Calculated properties

Compound, Space group, System, Method, Remark, Volume per atom [Å³ per atom], measured
Hf2Ni2GeSi3, "Pm, monoclinic", -1% uniaxial strain along [100], PBE, -, 16, -
A-Gd2O3, -, -, r2SCAN, -, 14, "Gd2O3 (Ia-3): volume 15.80 Å³/atom (293 K, diffraction)"
gallium aluminum antimonide GaAl2Sb3, "P3m1, trigonal", -, PET-OMat-S (machine-learned potential), -, 30, -
Na2ZnSi2O6, "Fdd2, orthorhombic", +2.25% uniaxial strain along [010], PET-OMat-S+D3(BJ) (machine-learned potential), -, 13, unstrained Na2ZnSi2O6 (Fdd2): volume 12.87 Å³/atom (diffraction)
rocksalt RbCl, "Fm-3m, cubic", -, PET-MAD-S 1.6 (machine-learned potential), -, 36, volume 35.60 Å³/atom (diffraction)
HfSnS2Se2, "P3m1, trigonal", -3.6% biaxial strain in the (0001) plane, LDA, -, 22, -
Ga4N3F3, "C2, monoclinic", -, SevenNet-0 (machine-learned potential), -, 11, -
titanium silicide TiSi, "Cmmm, orthorhombic", -2% uniaxial strain along [100], PBEsol, -, 14, -
calcium carbide CaC6, "Pm-3m, cubic", -, r2SCAN, -, 9, -
rock-salt ScS, Fm-3m, -, PBE, -, 18, volume 17.23 Å³/atom (diffraction)
intermetallic CoCuAl2, "Cmmm, orthorhombic", -, LDA, -, 14, -
ordered SnTe0.5S0.5, "P4/mmm, tetragonal", -, PBEsol, -, 28, -
ordered Sn0.5Si0.5C, "P3m1, trigonal", -, MACE-MPA-0 (machine-learned potential), -, 14, -
titanium tantalum niobium carbide Ti2Ta3Nb3C4, "P3m1, trigonal", -0.5% uniaxial strain along [0001], PBEsol, -, 13, -
rocksalt GeC, -, -, SevenNet-0 (machine-learned potential), -, 10, -
tantalum germanide TaGe, "F-43m, cubic", -, PET-OMat-S (machine-learned potential), -, 25, -
VNbSi2, Pmmm, -, PBEsol, -, 14, -
corundum V2O3, -, +0.75% biaxial strain in the (0001) plane, SevenNet-0 (machine-learned potential), doubtful: it relaxed to a cell whose proportions differ from the given one's by over 8%, 11, unstrained V2O3 (R-3c): volume 9.88 Å³/atom (diffraction)
ordered Zr0.25Hf0.75O2, "Immm, orthorhombic", -, PBEsol, -, 12, -
SrSeS, "Cc, monoclinic", -, LDA, -, 25, -
VWGe2Si2, "P4/mmm, tetragonal", -1% biaxial strain in the (001) plane, PBEsol, -, 14, -
sodium bismuth sulfide NaBiS2, "P4/mmm, tetragonal", -, r2SCAN, -, 23, -
hafnium titanium nitride HfTiN, "Pmn21, orthorhombic", +0.8% uniaxial strain along [010], r2SCAN, -, 14, -
zirconium niobium tantalum silicide ZrNb2TaSi8, "C222, orthorhombic", +3.6% biaxial strain in the (001) plane, PBE, -, 16, -
ZrNbCN, "R3m, rhombohedral", +2% uniaxial strain along [11-20], PBEsol, -, 12, -
niobium carbide NbC, "F-43m, cubic", -, MS2, -, 14, NbC (Fm-3m): volume 11.16 Å³/atom (diffraction)
ordered Sn0.5Ge0.5, "R-3m, rhombohedral", -, rev-vdW-DF2, -, 31, -
BiPO4, Cmcm, -, PBEsol, -, 13, BiPO4 (P21/m): volume 13.44 Å³/atom (diffraction)
Ni3TeP3Cl3, "R3, rhombohedral", -0.8% uniaxial strain along [0001], LDA, -, 19, -
WC-type NbN, "P-6m2, hexagonal", +1% uniaxial strain along [0001], MACE-MPA-0 (machine-learned potential), -, 11, unstrained NbN (P-6m2): volume 10.44 Å³/atom (diffraction)
intermetallic Al2Cu, "P-3m1, trigonal", -2% biaxial strain in the (0001) plane, PET-OMat-S (machine-learned potential), -, 14, unstrained Al2Cu (I4/mcm): volume 14.96 Å³/atom (diffraction)
hafnium titanium niobium nitride HfTi2Nb3N6, "C2/m, monoclinic", +1% uniaxial strain along [001], SevenNet-0 (machine-learned potential), -, 11, -